HSE06 run on CuHgInTe3 (010) surface (Cm, #8), 6.7 Å film finished: calculated energy gap = 1.45 eV
r2SCAN+SOC run on Zr6SiSb2 (10-10) surface (P-62m, #189), 6.5 Å film finished: calculated energy gap = 0.00 eV
GW (G₀W₀@r2SCAN) run on Cs2TeCl4Br2 (I4/mmm) finished: calculated energy gap = 4.08 eV
sX-LDA run on lithium iodide (110) surface (Fm-3m, #225), 6.3 Å film finished: calculated energy gap = 3.61 eV; vs expt.: bulk LiI (NaCl structure, Fm-3m): band gap 6.1 eV
r²SCAN run on cobalt metal, slab model of the (0001) surface, about 10 Å thick, with Fe for the outermost Co finished: calculated energy gap = 0.00 eV
HSE06 run on NbPd8, slab model of the (100) surface, about 8 Å thick ({110} on the underlying cubic axes), with Ag for the outermost Pd finished: calculated energy gap = 0.00 eV
r²SCAN run on Hg2InSe (110) surface (C2/m, #12), 7.8 Å film finished: calculated energy gap = 0.80 eV
MS-B86bl run on Ru2Co (0001) surface (P-3m1, #164), 6.3 Å film finished: calculated energy gap = 0.00 eV
HSE06 run on LaAgInGa (F-43m), (110) surface, 7.5 Å film finished: calculated energy gap = 0.00 eV
PBEsol run on Y2SbTe (110) surface (P4/mmm, #123), 18.3 Å film finished: calculated energy gap = 0.00 eV
r²SCAN run on BaGa (I4/mmm) finished: calculated energy gap = 0.00 eV
PBEsol run on wolframite-type scandium orthoniobate (010) surface, 5.7 Å film finished: calculated energy gap = 3.83 eV; vs expt.: bulk ScNbO4 (monoclinic wolframite-type, P2/c): band gap 4.8 eV (powder, UV-vis diffuse reflectance)
RS-DDH run on SiGe3O8 (P-4) finished: calculated energy gap = 8.28 eV
LDA run on Cu2InAlS2Se2 (C2) finished: calculated energy gap = 0.68 eV
PBEsol run on diindium trioxide (C2/m, #12) finished: calculated energy gap = 0.85 eV; vs expt.: In2O3 (Ia-3): band gap 2.6 eV (298 K, indirect)
HSE06 run on Hf2MnRh (110) surface (Fm-3m, #225), 6.7 Å film finished: calculated energy gap = 0.00 eV
r²SCAN run on Ti8Ir2Ga (100) surface (C2/m, #12), 11.3 Å film finished: calculated energy gap = 0.00 eV
HSE06 run on zinc metagermanate (100) surface (Pnma, #62), 5.1 Å film finished: calculated energy gap = 3.14 eV
MS1 run on La4FeOsRh2Si8 (Cm, #8) finished: calculated energy gap = 0.00 eV
PBEsol run on La3Bi2Te (Immm), (100) surface, 9.2 Å film finished: calculated energy gap = 0.00 eV
HSE06 run on Sc4CSe2S (Cmmm, #65) finished: calculated energy gap = 0.00 eV
HSE06 run on KTaO3 (C2/c), (010) surface, 10.6 Å film finished: calculated energy gap = 4.82 eV; vs expt.: bulk KTaO3 (Pm-3m): band gap 3.6 eV (powder, diffuse reflectance absorption spectroscopy)
PBEsol run on discandium trisulfide (P-3m1, #164) finished: calculated energy gap = 1.61 eV; vs expt.: Sc2S3 (Fddd): band gap 2.8 eV
PBEsol run on Ge6TeSe5 (Cm), (010) surface, 5.9 Å film finished: calculated energy gap = 0.73 eV
r2SCAN+rVV10 run on tin sesquiselenide (001) surface (Pnma, #62), 21.4 Å film finished: calculated energy gap = 0.59 eV
HISS run on Co2AuCuSn4 (10-10) surface (P-3m1, #164), 3.5 Å film finished: calculated energy gap = 0.00 eV
LDA run on Cu4Zn2Sn2SeS3Te4 (Cm) finished: calculated energy gap = 0.00 eV
HSE06 run on TaRuCu2 (I4/mmm, #139) finished: calculated energy gap = 0.00 eV
r²SCAN run on dimagnesium silicide (100) surface (P4/nmm, #129), 6.2 Å film finished: calculated energy gap = 0.00 eV; vs expt.: bulk Mg2Si (antifluorite, Fm-3m): band gap 0.77 eV (0 K)
HSE06 run on Ba2AuSi (R3m) finished: calculated energy gap = 0.00 eV
HSE06 run on YScCu, slab model of the (110) surface, about 12 Å thick (on the ordered crystal's own axes), with Ag for the outermost Cu finished: calculated energy gap = 0.00 eV
r²SCAN run on CoAlF6 (10-10) surface (R-3, #148), 4.3 Å film (remark: doubtful: the cells may differ in a second way, such as a distortion that only some of them made, so their differences needn't come from the stated change) finished: calculated energy gap = 0.82 eV